First-principles data

PBEsol predicts that hexaindium heptasulfide (P21/m) (ε_biax = -1.5% in the (010) plane) has a volume of 22.1 Å³ per atom. In the lab, unstrained In6S7 (P21/m) shows a volume of 22.86 Å³/atom (diffraction).